Calculated properties

Within r2SCAN+U ΔSCF, scaled to measurement, Sr3PI3 (I4132) is found to have an est. first 4f-to-5d transition energy of Ce(III) in absorption of 2.64 eV. Li4Ba2CaSi2N6 (C2/m) was studied in r2SCAN+U ΔSCF, scaled to measurement, where its est. first 4f-to-5d transition energy of Ce(III) in absorption equals 2.21 eV. Na3YI2Br4 (P2_1/c) was studied in r2SCAN+U ΔSCF, scaled to measurement, where its est. first 4f-to-5d transition energy of Ce(III) in absorption equals 3.33 eV. Ca2BN2H (Pnma) was studied in PBEsol ΔSCF, scaled to measurement, where its est. first 4f-to-5d transition energy of Ce(III) in absorption equals 2.41 eV.